Simulation summary

DFT-r2SCAN predicts that Al2CaSe4 (Cccm, orthorhombic) has a lattice constant a of 6.226 Å, a lattice constant b of 10.69 Å, a lattice constant c of 10.69 Å, a density of 3.826 g/cm³, a mean distance to the nearest neighbour of 2.498 Å and a mean distance from Se to its 2 nearest neighbours of 2.400 Å. In experiments on it, a = 6.33 Å (crystal structure determination, on the paper's own axes). DFT-PBEsol gives roquesite (CuInS2) a lattice constant a of 5.484 Å, a lattice constant c of 11.05 Å, a density of 4.845 g/cm³, a mean distance to the nearest neighbour of 2.334 Å and a mean distance from S to its 4 nearest neighbours of 2.385 Å. As measured, it has a = 5.528, c = 11.08 Å (chalcopyrite, 298 K) and a density of 4.75 g/cm³ (chalcopyrite). DFT-r2SCAN predicts that BrCl5Cs2Ge (I4mm, tetragonal) (+0.8% uniaxial deformation along [110]) has an energy relative to the unstrained cell of 0.082 meV/atom and a uniaxial stress, positive in tension of 0.105 GPa. DD-RSH-CAM predicts that GaAlN2 (Pmmn) has a calculated smallest direct gap of 4.315 eV. HSEsol gives AgAs2CdLa (P3m1, trigonal) a calculated band gap of 0.98 eV. DFT-PBEsol predicts that B2CSe (I-42d) (remark: doubtful) has a static permittivity of 10.3. DFT-PBEsol predicts that wurtzite GaN (P63mc, hexagonal) (+2.25% [1-100]/[11-20] shear strain) has a lowest optical phonon at the zone centre (negative if imaginary) of 136.1 cm⁻¹. PET-MAD-S 1.6 (machine-learned potential) predicts that Sr2BN2H (R-3m) has a bulk modulus of 38 GPa. DD-r2SCANH gives Cd2Se3Zn (Imm2, orthorhombic) a calculated smallest direct gap of 2.043 eV. Measurements on Cd2Se3Zn (alloy, P63mc) find a band gap of 1.99 eV (295 K, photoluminescence). CAM-B3LYP predicts that AsIn4P2Sb (P3m1, trigonal) has a volume of 28.2 Å³ per atom. r2SCAN+D3(BJ)-ATM gives C3Ga2ScZr6 (C2/m, monoclinic) a volume of 17.2 Å³ per atom. DFT-r2SCAN predicts that In2Ir2MgY (P-3m1, trigonal) has a volume of 19.8 Å³ per atom. PBEsol+D3 gives BrCsIK (R3m, rhombohedral) a mean electron mass of 0.33 electron masses. DFT-HSE06 gives CuGa2Pd (Fm-3m, cubic) (remark: doubtful: it includes the strain energy of another functional's geometry) an energy of formation of -0.40 eV per atom. DFT-HSE06 predicts that Co2Ge2Ni (P3m1, trigonal) has an elastic constant C33 of 386.0 GPa, an elastic constant C44 of 61.19 GPa, a Poisson's ratio (Hill average) of 0.321, a longitudinal speed of sound in a polycrystal of 5.862 km/s, a transverse speed of sound in a polycrystal of 3.013 km/s and an elastic Debye temperature of 433.7 K. DFT-HSE06 predicts that MgN2SrZn (I4mm, tetragonal) has a calculated band gap of 0.90 eV.